Calculated properties

* CSe2 [Cmce]: r2SCAN (remark: doubtful: it includes the strain energy of another functional's geometry) energy relative to the P42/mnm structure -15.49 meV/atom
* NbMoWSSe5 [Cm, no. 8], +3.6% biaxial strain in the (001) plane: r2SCAN+D3(BJ) lattice constant a 18.00 Å, lattice constant b 3.462 Å, lattice constant c 6.539 Å, density 6.831 g/cm³, mean distance to the nearest neighbour 2.518 Å, shortest distance from Se to its first shell of neighbours 2.553 Å
* C22H18N4O6S2 [P21/c, no. 14], +1% uniaxial strain along [100]: r2SCAN+D3(BJ) (remark: doubtful) electron effective mass 5.26 electron masses
* WAg7 [I4/mmm, no. 139]: PBEsol density of states within about 0.2 eV of the Fermi level 0.618 states/eV per atom
* NiAg [Pmma, no. 51]: optB88-vdW computed band gap 0.00 eV
* ZnInAsS [R3m, no. 160], on the lattice of CdInAsS: PBEsol shear modulus (Hill average) 23.63 GPa, Young's modulus (Hill average) 58.41 GPa, elastic constant C11 68.11 GPa, elastic constant C12 24.01 GPa, elastic constant C13 15.52 GPa, elastic constant C33 85.50 GPa
* Ba2SrTlO [P4/mmm, no. 123]: HSEsol (remark: without LO-TO splitting) highest zone-center phonon 246 cm⁻¹
* Y3AsO6 [R-3, no. 148]: PBEsol electron effective mass 2.30 electron masses
* Ni3Au [Pm-3m]: PBEsol lowest optical phonon at the zone centre (negative if imaginary) 141.7 cm⁻¹
* HfTiNbSn [P4mm, no. 99]: PBEsol bulk modulus 129 GPa
* HfCuGa [P-62m, no. 189]: MACE-MPA-0 (machine-learned potential) lowest optical phonon at the zone centre (negative if imaginary) 83.27 cm⁻¹
* AlB2-type chromium diboride [P6/mmm, no. 191]: LDA (remark: doubtful) volume 7.2 Å³ per atom; vs observed: volume 7.82 Å³/atom (diffraction)
* Pt5SnSb [P4/mmm], at 3 GPa: rSCAN density of states within about 0.2 eV of the Fermi level 0.396 states/eV per atom
* Hf5Te6Se2 [C2/m]: PBEsol lattice constant a 13.12 Å, lattice constant b 7.857 Å, lattice constant c 9.330 Å, density 8.659 g/cm³, mean distance to the nearest neighbour 2.742 Å, β of the conventional cell 133.6 °
* LaLi3Al2 [P6/mmm, no. 191]: revTPSS (remark: doubtful: the cells may differ in a second way, such as a distortion that only some of them made, so their differences needn't come from the stated change) density of states within about 0.2 eV of the Fermi level 0.717 states/eV per atom
* Ag2HgSiS3Te [Cm], -1% biaxial strain in the (010) plane: r2SCAN volume 24.1 Å³ per atom
* CsCoCrO4 [Pmmn, no. 59]: PBE+U largest spin moment on one atom 2.130 μB
* Fe9Co2Mn [P4/mmm, no. 123]: PBEsol volume 10.9 Å³ per atom
* Mg2GdAg [I4/mmm]: PBEsol volume 21.4 Å³ per atom
* Sc3Hf2TaCo6 [Cmmm, no. 65]: SevenNet-l3i5 (machine-learned potential) bulk modulus 132 GPa
* HfZrSi2 [P4/mmm, no. 123], +3% uniaxial strain along [100], other dimensions held: LDA density of states within about 0.2 eV of the Fermi level 0.263 states/eV per atom, mean Fermi velocity 3.773 10⁵ m/s
* Pb2AlNbO6 [Fm-3m, no. 225]: SevenNet-l3i5 (machine-learned potential) lowest optical phonon at the zone centre (negative if imaginary) -32.62 cm⁻¹
* Sc6RuTe2 [P-62m, no. 189], -2.25% uniaxial strain along [1-100], other dimensions held: rSCAN (remark: doubtful: the cells may differ in a second way, such as a distortion that only some of them made, so their differences needn't come from the stated change) density of states within about 0.2 eV of the Fermi level 0.911 states/eV per atom
* Hf4Mn2Fe3Co3 [R-3m, no. 166]: PBEsol density of states within about 0.4 eV of the Fermi level 1.082 states/eV per atom, spin polarisation near the Fermi level 4.22 %, shear modulus (Hill average) 89.92 GPa, Young's modulus (Hill average) 232.7 GPa, largest spin moment on one atom 1.720 μB, energy relative to the P-1 order -15.21 meV/atom